Simulation summary

D022 vanadium trialuminide (space group I4/mmm) by PBEsol => cell length a 3.739 Å, lattice parameter c 8.249 Å, mass per unit volume 3.797 g cm⁻³, mean NN distance 2.644 Å, minimum interatomic distance 2.644 Å [experiment: a = 3.777, c = 8.324 Å (powder X-ray diffraction)]
Rb2As2SSe3 (space group P1), Sn substituting for As (site 1 of 2), 1 in 8 by r²SCAN => total spin magnetic moment of the cell 1 μ_B, highest spin moment of any atom 0.165 μ_B
Mg2NiCu (space group Fm-3m), (110) surface, 4.3 Å film by r²SCAN => γ_surf 1.08 J/m^2
Nb3Te4 (space group P6_3/m) by r²SCAN => near-Fermi-level density of states (DOS, window half-width ≈ 0.4 eV) 0.412 states/eV per atom
(001) CaMgIn surface (space group Pnma), 13.1 Å film by r²SCAN => near-Fermi-level density of states (DOS, window half-width ≈ 0.2 eV) 0.701 states/eV per atom
K2CdCl4 (space group C2/m) by PBEsol => bulk modulus B0 17 GPa
Mg4Bi3 (space group I-43d), V_Bi⁰, 28-atom cell by r2SCAN+SOC => near-Fermi-level density of states (DOS, window half-width ≈ 0.4 eV) 0.257 states/eV per atom
K2TlGaF6 (space group R-3), S substituting for F, 1 in 18 by WC => total spin magnetic moment of the cell 1 μ_B, highest spin moment of any atom 0.589 μ_B
iridium (Ir), (311)-oriented surface, 13.9 Å film by HSE03 (remark: doubtful: it includes the strain energy of another functional's geometry) => γ_surf 3.23 J/m^2
Ti2Al3 (space group P4/m), Ge_Al (next to 6 Al and 6 Ti), 1 in 24 by HSE12s => near-Fermi-level density of states (DOS, window half-width ≈ 0.4 eV) 0.418 states/eV per atom
CdSn2S3 (space group Imm2), neutral Cd interstitial, 30-atom cell, from the pure elements by MACE-MPA-0 (machine-learned potential) (remark: doubtful: it includes the strain energy of another functional's geometry) => E_f 1.43 eV
Sr3Cu4As4 (space group P-3m1), V_As⁰ (3-fold site), 33-atom cell, from the pure elements by SevenNet-0 (machine-learned potential) => E_f 2.39 eV
Y4AsP2 (space group P2_1/m), Ta_Y (next to 4 P), 1 in 16 by HSE06 => substitution energy 3.33 eV
GaSF (space group R3m), 2D sheet, 1 layer by r2SCAN+D3(BJ) => mean NN distance 1.916 Å, out-of-plane distance between the outermost atoms 2.703 Å, cell length a 3.620 Å
NiAs-type SnCu (space group P6_3/mmc), vanadium on the Sn site, 1 in 16 by PBEsol => near-Fermi-level density of states (DOS, window half-width ≈ 0.4 eV) 0.407 states/eV per atom, spin polarization ratio near the Fermi energy 15.16 %, total spin magnetic moment of the cell 2.931 μ_B, highest spin moment of any atom 2.413 μ_B
(110) Pd4NiIn5 surface (space group P4/mmm), 9.0 Å film by HSE06 => calculated electronic band gap 0.00 eV